Computed values

With DFT-PBE, we obtain for LaVBi3 (space group Pbcm, #57) a lattice parameter a of 13.65 Å, a lattice constant b of 6.603 Å and a lattice parameter c of 6.344 Å.
With DFT-PBE, we obtain for MnPt3O8 (space group C2/m, #12) (-1.5% biaxial strain in the (001) plane) a lattice parameter a of 8.815 Å, a lattice constant b of 6.134 Å, a lattice parameter c of 4.688 Å, a ρ_calc of 10.06 g/cm^3, a mean nearest-neighbour distance of 1.954 Å and a d_min(Pt–first shell) of 2.003 Å.
With DFT-PBEsol, we obtain for Sr2SnS4 (space group Ama2) (+2.4% biaxial strain in the (010) plane) a lattice parameter a of 10.19 Å, a lattice constant b of 10.06 Å, a lattice parameter c of 7.382 Å, a ρ_calc of 3.709 g/cm^3, a mean nearest-neighbour distance of 2.561 Å and a d_min(S–first shell) of 2.406 Å. As measured, Sr2SnS4 (Ama2) has a = 9.977, b = 10.311, c = 7.243 Å (diffraction, on the paper's own axes). As measured, unstrained Sr2SnS4 (orthorhombic) has a density of 3.66 g/cm³ (alternative orthorhombic cell, X-ray density).
With PBE+D3(BJ), we obtain for SnPtS4 (space group P3m1) a lattice parameter a of 3.606 Å, a lattice parameter c of 10.92 Å, a ρ_calc of 5.968 g/cm^3, a mean nearest-neighbour distance of 2.482 Å, a d_min(S–first shell) of 2.398 Å and a longest S bond length in the first coordination shell of 2.566 Å.
With DFT-r2SCAN, we obtain for NaLaScNbO6 (space group C2/m) (+2% uniaxial strain along [100]) a lattice parameter a of 8.090 Å, a lattice constant b of 7.993 Å, a lattice parameter c of 7.989 Å, a ρ_calc of 5.088 g/cm^3, a mean nearest-neighbour distance of 2.092 Å and a d_min(Sc–first shell) of 2.071 Å.
Calculations on Ti3SiO8 (space group C2/m, #12) (+2% biaxial strain in the (001) plane) with DFT-PBEsol yield a lattice parameter a of 9.115 Å, a lattice constant b of 5.898 Å, a lattice parameter c of 4.404 Å, a ρ_calc of 4.204 g/cm^3, a mean nearest-neighbour distance of 1.864 Å and a d_min(O–first shell) of 1.806 Å.
With DFT-r2SCAN, we obtain for Ga6AsSb5 (space group Cm, #8) a lattice parameter a of 18.61 Å, a lattice constant b of 4.291 Å, a lattice parameter c of 8.582 Å, a ρ_calc of 5.488 g/cm^3, a mean nearest-neighbour distance of 2.589 Å and a β angle of the conventional unit cell of 103.3 °.
Calculations on Ge3SiO8 (space group C2) (+3% uniaxial strain along [100]) with DFT-PBE yield a lattice parameter a of 7.420 Å, a lattice constant b of 7.138 Å, a lattice parameter c of 7.172 Å, a ρ_calc of 3.270 g/cm^3, a mean nearest-neighbour distance of 1.709 Å and a d_min(O–first shell) of 1.635 Å.
With DFT-PBE, we obtain for NiHgSn4 (space group P4/mmm, #123) (at 6 GPa) a lattice parameter a of 4.490 Å, a lattice parameter c of 6.904 Å, a ρ_calc of 8.758 g/cm^3, a mean nearest-neighbour distance of 2.751 Å and a ⟨d⟩ from the Sn site to its 9 NNs of 3.008 Å.
Calculations on La2PtSiO6 (space group R-3, #148) with DFT-PBEsol yield a lattice parameter a of 5.686 Å, a lattice parameter c of 12.83 Å, a ρ_calc of 8.278 g/cm^3 and a mean nearest-neighbour distance of 1.965 Å.
With DFT-PBEsol, we obtain for FeCo3 (space group Pmmm, #47) (+2% uniaxial strain along [010]) a lattice parameter a of 2.449 Å, a lattice constant b of 3.544 Å, a lattice parameter c of 4.900 Å, a ρ_calc of 9.085 g/cm^3, a mean nearest-neighbour distance of 2.429 Å and a d_min(Fe–first shell) of 2.449 Å.
With DFT-PBEsol, we obtain for NaYPd10 (space group P6/mmm, #191) (+1.6% uniaxial strain along [0001]) a lattice parameter a of 5.187 Å, a lattice parameter c of 8.925 Å, a ρ_calc of 9.390 g/cm^3, a mean nearest-neighbour distance of 2.692 Å, a d_min(Na–first shell) of 2.995 Å and a longest Na bond length in the first coordination shell of 2.995 Å.